DFT results

Compound & Symmetry & System & Functional & Remark & Result & experiment \\
\hline
Mg1 Pd2 Pt1 & P4/mmm & - & rVV10 & - & mean atomic volume 16.0 Å3/atom & - \\
AuCoS2 & R-3m & - & optB88-vdW & - & highest phonon frequency at q = 0 for the cell used in the calculation 418.8 1/cm & - \\
Sc2CS & P63/mmc & - & vdW-DF-cx & - & mean atomic volume 15.1 Å3/atom & - \\
Br2 Sn1 & C2/m & at a pressure of 4 GPa & r²SCAN+rVV10 & - & softest optical mode frequency at q = 0 (negative if unstable) 32.57 1/cm & - \\
spinel Mg2GeO4 & - & at a pressure of 9 GPa & optB88-vdW & - & theoretical bandgap energy 3.49 eV & Mg2GeO4 (spinel, Fd-3m): optical gap = 5.1 eV (film, spectroscopic ellipsometry) \\
C1 V2 & R-3m & - & DFT (r2SCAN) & - & softest optical mode frequency at q = 0 (negative if unstable) 239.6 1/cm & - \\
Mg2Si & Fm-3m & +2% biaxial strain in the (001) plane & DFT-PBEsol & without LO-TO splitting & highest phonon wavenumber at q = 0 (without LO–TO splitting) 266 1/cm & unstrained Mg2Si (Fm-3m): highest zone-centre phonon = 267 cm⁻¹ (at 300 K) \\
Ni1 Rh1 Ta1 & P6_3/mmc & - & DFT-PBEsol & - & Voigt–Reuss–Hill shear modulus 89.79 GPa; Hill Young's modulus E_H 242.0 GPa; elastic stiffness coefficient c11 417.2 GPa; elastic stiffness coefficient c12 257.7 GPa; elastic stiffness coefficient c13 131.1 GPa; elastic stiffness coefficient c33 503.6 GPa & - \\
LiLaTe2 & R-3m & - & r²SCAN-L & - & electron effective mass m* 0.48 m_e & - \\
1T-NbTe2 & - & - & r²SCAN+D3(BJ) & - & a 3.688 Å; c 6.851 Å; theoretical density 7.162 g/cm3; ⟨d_NN⟩ 2.796 Å; minimum distance from Te to its nearest neighbors 2.796 Å; longest Te bond length in the first coordination shell 2.796 Å & NbTe2 (P-3m1): a = 3.66 Å (nanostructure); NbTe2 (hexagonal): density = 7.62 g/cm³ \\
ordered CdS0.5Se0.5 & Pmc2_1 & - & r²SCAN+rVV10 & - & theoretical bandgap energy 1.25 eV & - \\
C1 Mg1 N2 & C2/m & - & DFT-PBEsol & - & mean atomic volume 10.8 Å3/atom & - \\
Ta2AgCl12 & P-1 & - & BEEF-vdW & - & mean atomic volume 28.8 Å3/atom & - \\
stannite Cu2ZnGeS4 & I-42m & - & HSE03 & - & mean atomic volume 18.9 Å3/atom & - \\
In3 Na1 P2 Te2 & P-4m2 & with the lattice vectors of AgIn3P2Te2 & hybrid DFT (HSE06) & - & theoretical bandgap energy 1.55 eV & - \\
Zn3Al & C2/m & +2% biaxial strain in the (010) plane, other dimensions held & HISS & doubtful & E_strain 6.824 meV atom⁻¹ & - \\
As1 Mo1 & P-6m2 & - & optB86b-vdW & - & mean atomic volume 16.2 Å3/atom & - \\
YTeBr & Pmmn & +2% biaxial strain in the (001) plane, other dimensions held & DFT (LDA) & - & softest optical mode frequency at q = 0 (negative if unstable) 48.97 1/cm & - \\
Ge1 O4 Ti1 & I-4m2 & -1.2% biaxial strain parallel to (110) & rigid-ion Morse (force field) & - & E_strain 3.528 meV atom⁻¹; half-trace of the in-plane stress tensor (compression negative) -4.425 GPa & - \\
Cl2 F4 Hf1 Rb2 & C2/m & - & r²SCAN+D3(BJ) & doubtful & harmonic average of the effective mass of holes over crystal directions 5.824 m_e & - \\
Rh2As & Fm-3m & - & AM05 & - & mean atomic volume 15.2 Å3/atom & - \\
MgCu4In & F-43m & - & PET-OMAD-S (machine-learned potential) & - & ΔE_f -0.12 eV atom⁻¹ & - \\
RbPCl6 & C2/m & - & DFT (r2SCAN) & - & mean atomic volume 28.8 Å3/atom & - \\
Na2VI3F & Immm & - & DFT (r2SCAN) & - & ΔE_f -1.64 eV atom⁻¹ & - \\